Calculated properties

crystal; space group; case; functional; result; observed
Ti5Ge3; P63/mcm; -3% uniaxial strain along [0001]; GGA-PBEsol; "lattice constant a 7.528 Å; lattice constant c 4.994 Å; density 6.195 g/cm³; mean distance to the nearest neighbour 2.556 Å; shortest distance from Ge to its first shell of neighbours 2.575 Å; longest distance from Ge to its first shell of neighbours 2.994 Å"; unstrained Ti5Ge3 (Mn5Si3 type (D8_8), P63/mcm): a = 7.552, c = 5.234 Å (X-ray diffraction)
ZrTiN2; P-6m2; -1.5% biaxial strain in the (0001) plane; GGA-PBEsol; "lattice constant a 3.002 Å; lattice constant c 5.295 Å; density 6.713 g/cm³; mean distance to the nearest neighbour 2.159 Å; shortest distance from Ti to its first shell of neighbours 2.137 Å; longest distance from Ti to its first shell of neighbours 2.137 Å"; -
orthorhombic TiNiSi; Pnma; -1.5% biaxial strain in the (100) plane; GGA-PBE; "lattice constant a 6.231 Å; lattice constant b 3.609 Å; lattice constant c 6.924 Å; density 5.744 g/cm³; mean distance to the nearest neighbour 2.380 Å; shortest distance from Ni to its first shell of neighbours 2.282 Å"; TiNiSi (Pnma): a = 6.139 Å (powder, Guinier X-ray diffraction, on the paper's own axes)
Pr₃Co₄Si₄; Immm, #71; -; GGA-PBE; "lattice constant a 4.173 Å; lattice constant b 6.649 Å; lattice constant c 13.69 Å"; -
ordered Sn₀.₄Ge₀.₆S₀.₂Se₀.₈; Cm, #8; -1% biaxial strain in the (001) plane; r²SCAN; "lattice constant a 12.58 Å; lattice constant b 5.754 Å; lattice constant c 9.011 Å; density 5.409 g/cm³; mean distance to the nearest neighbour 2.582 Å; shortest distance from Ge to its first shell of neighbours 2.433 Å"; -
InAl; R-3m; at 4 GPa; GGA-PBEsol; "lattice constant a 3.097 Å; lattice constant c 14.30 Å; density 5.947 g/cm³; mean distance to the nearest neighbour 2.979 Å; shortest distance from Al to its first shell of neighbours 2.979 Å; longest distance from Al to its first shell of neighbours 3.097 Å"; -
BaAu₂PbO₄; C2/m, #12; -1.5% biaxial strain in the (001) plane; GGA-PBE; "lattice constant a 12.24 Å; lattice constant b 3.749 Å; lattice constant c 7.007 Å; density 8.364 g/cm³; mean distance to the nearest neighbour 2.101 Å; shortest distance from Ba to its first shell of neighbours 2.639 Å"; -
RbNiAsO₄; R3̄, #148; -; PBE+U; "lattice constant a 5.094 Å; lattice constant c 29.98 Å"; -
Mg₄MnO₅; R3̄m, #166; -0.8% uniaxial strain along [0001]; GGA-PBE; "lattice constant a 3.039 Å; lattice constant c 37.02 Å; density 3.907 g/cm³; mean distance to the nearest neighbour 2.134 Å; shortest distance from Mg to its first shell of neighbours 2.117 Å; longest distance from Mg to its first shell of neighbours 2.134 Å"; -
Zr₄Co₇Ge₆; Im3̄m, #229; +3.6% biaxial strain in the (111) plane; GGA-PBE; "lattice constant a 8.021 Å; density 7.823 g/cm³; mean distance to the nearest neighbour 2.525 Å; shortest distance from Co to its first shell of neighbours 2.428 Å; longest distance from Co to its first shell of neighbours 2.571 Å; strain normal to the (111) plane -1.971 %"; -
TaTi₂VSi₄; Pmm2, #25; at 4 GPa; GGA-PBEsol; "lattice constant a 3.453 Å; lattice constant b 7.487 Å; lattice constant c 4.295 Å; density 6.581 g/cm³; mean distance to the nearest neighbour 2.536 Å; shortest distance from Si to its first shell of neighbours 2.525 Å"; -
YNbN2S; P-6m2; -0.5% uniaxial strain along [0001]; GGA-PBEsol; "lattice constant a 3.646 Å; lattice constant c 12.59 Å; density 5.544 g/cm³; mean distance to the nearest neighbour 2.184 Å; shortest distance from S to its first shell of neighbours 2.766 Å; longest distance from S to its first shell of neighbours 2.882 Å"; -
ordered MoS₀.₇₅Se₀.₇₅Te₀.₅; P3m1, #156; +2.4% biaxial strain in the (0001) plane; PBE+D3(BJ); "lattice constant a 3.354 Å; lattice constant c 25.21 Å; density 6.573 g/cm³; mean distance to the nearest neighbour 2.526 Å; shortest distance from S to its first shell of neighbours 2.441 Å; longest distance from S to its first shell of neighbours 2.453 Å"; -
ordered Ge₀.₅Si₂.₅N₄; R3̄m, #166; -2% biaxial strain in the (0001) plane; GGA-PBEsol; "lattice constant a 5.418 Å; lattice constant c 13.68 Å; density 4.658 g/cm³; mean distance to the nearest neighbour 1.795 Å; shortest distance from N to its first shell of neighbours 1.750 Å; longest distance from N to its first shell of neighbours 1.934 Å"; -
defect chalcopyrite ZnGa2Se4; I-4; -1% biaxial strain in the (001) plane; GGA-PBEsol; "lattice constant a 5.450 Å; lattice constant c 10.97 Å; density 5.307 g/cm³; mean distance to the nearest neighbour 2.423 Å; shortest distance from Se to its first shell of neighbours 2.417 Å; longest distance from Se to its first shell of neighbours 2.446 Å"; "unstrained ZnGa2Se4 (defect chalcopyrite, I-4): density 5.21 g/cm³ (structure assignment uncertain); unstrained ZnGa2Se4 (thiogallate, I-4): a = 5.496, c = 10.99 Å"
ZrTiSiGe; Pm; at 12 GPa; GGA-PBEsol; "lattice constant a 2.849 Å; lattice constant b 3.716 Å; lattice constant c 5.781 Å; density 6.582 g/cm³; mean distance to the nearest neighbour 2.591 Å; shortest distance from Ge to its first shell of neighbours 2.593 Å"; -